First-principles data

hexagonal GaMnPt by DFT (r2SCAN) → average volume per atom 15.1 Å3/atom; vs lab value: volume 15.08 Å³/atom (diffraction)